When Ca4MgTe5 in Immm (+2% biaxial strain in the (001) plane) is calculated with GGA-PBEsol (remark: without LO-TO splitting), the top optical phonon is 212 cm⁻¹.
When rock-salt InSe in Fm-3m (+0.75% biaxial strain in the (001) plane) is calculated with optB88-vdW (remark: doubtful: the k-mesh, or the interpolation on it, may be too coarse; without LO-TO splitting), the top optical phonon is 102 cm⁻¹. When unstrained InSe (gamma (layered), R3m) is measured, the highest zone-centre phonon is 227 cm⁻¹ (Raman).
We ran GGA-PBEsol on VW4 in R-3m, rhombohedral (remark: without LO-TO splitting) and found that its top optical phonon is 289 cm⁻¹.
When MgTaCu2 in P4/mmm, tetragonal (in the MgTaRu2 lattice) is calculated with GGA-PBEsol (remark: without LO-TO splitting), the top optical phonon is 279 cm⁻¹.
We ran HSE on HfTaWMo in Pmmm, orthorhombic (in the TiTaWMo lattice) (remark: without LO-TO splitting) and found that its top optical phonon is 232 cm⁻¹.
We ran r²SCAN on Zr8Si3Ge in P422 (remark: without LO-TO splitting) and found that its top optical phonon is 333 cm⁻¹.
We ran HSE on Ag2HgSiOTe3 in Cm, monoclinic (remark: without LO-TO splitting) and found that its top optical phonon is 1005 cm⁻¹.
We ran AM05 on InPb in P4/mmm, tetragonal (remark: without LO-TO splitting) and found that its top optical phonon is 89 cm⁻¹.
When zinc metasilicate ilmenite is calculated with HSE (remark: without LO-TO splitting), the top optical phonon is 803 cm⁻¹.
When MgSc3Pd2 in P4/mmm, tetragonal is calculated with PET-MAD-S 1.6 (machine-learned potential) (remark: without LO-TO splitting), the top optical phonon is 265 cm⁻¹.
When TiPd2 in I4/mmm, tetragonal is calculated with LDA (remark: without LO-TO splitting), the top optical phonon is 221 cm⁻¹.
When titanium monoaluminide (TiAl) in P-6m2, hexagonal is calculated with PET-OMAD-S (machine-learned potential) (remark: without LO-TO splitting), the top optical phonon is 304 cm⁻¹.
When GeBiTe3 in R-3, rhombohedral (+4.5% strain along [1-100], no Poisson relaxation) is calculated with rVV10 (remark: without LO-TO splitting), the top optical phonon is 261 cm⁻¹.
When Mg5S2Se2Te in R3m is calculated with PET-MAD-S 1.6 (machine-learned potential) (remark: without LO-TO splitting), the top optical phonon is 390 cm⁻¹.
When Ba2LaTaO6 in C2/m, monoclinic is calculated with r²SCAN (remark: without LO-TO splitting), the top optical phonon is 784 cm⁻¹.
We ran r²SCAN on Co2CuAl in Fm-3m, cubic (in the Rh2CuAl lattice) (remark: doubtful; without LO-TO splitting) and found that its top optical phonon is 263 cm⁻¹.